Calculated properties

Crystal, Symmetry, System, Theory, Remark, Result, experimental value
BaBiSbO6, "P312, no. 149", -, r²SCAN, doubtful: two programs disagree under PBEsol, directional harmonic mean hole mass ⟨1/m_h*⟩⁻¹ 5.080 m_e, -
C2H9N11O8, "C2/c, no. 15", at 1 GPa, r2SCAN+D3(BJ), -, cell volume per atom 8.6 A^3/atom, "C2H9N11O8 (C2/c) at ambient pressure: volume 9.18 Å³/atom (100 K, diffraction)"
B11 TiAu, "P4/nmm, no. 129", +1% biaxial strain in the (001) plane, GGA-PBEsol, -, N(E) within ~0.2 eV of E_F 0.526 states/eV per atom; Fermi-surface average of v_F 3.920 10⁵ m/s; elastic strain energy 1.890 meV/atom; half-trace of the in-plane stress tensor (compression negative) 1.921 GPa, -
Pb3C, "Cmme, no. 67", -, GGA-PBEsol, without LO-TO splitting, highest phonon wavenumber at q = 0 (without LO–TO splitting) 539 1/cm, -
Y2Se3, P-3m1, -, GGA-PBEsol, -, cell length a 4.458 Å; cell length c 7.495 Å; density ρ 5.340 g/cc; mean distance to the closest neighbouring atom 2.822 Å; minimum distance from Y to its nearest neighbors 2.749 Å; maximum first-shell Y–neighbour separation r_max 3.114 Å, Y2Se3 (Fddd): density 5.13 g/cm³
LiO2, "Pnnm, no. 58", -, HSE, -, computed energy gap 0.00 eV, -
CsK2TlCl4, "P2/m, no. 10", +1.5% biaxial strain in the (010) plane, TASK, -, median photon energy of the optical transitions 12.32 eV, -
HfTa, "Pm-3m, no. 221", -0.75% biaxial strain in the (001) plane, GGA-PBEsol, -, density ρ 15.48 g/cc; mean distance to the closest neighbouring atom 2.926 Å; minimum distance from Ta to its nearest neighbors 2.926 Å; maximum first-shell Ta–neighbour separation r_max 2.926 Å; strain perpendicular to the (001) plane 1.476 %, -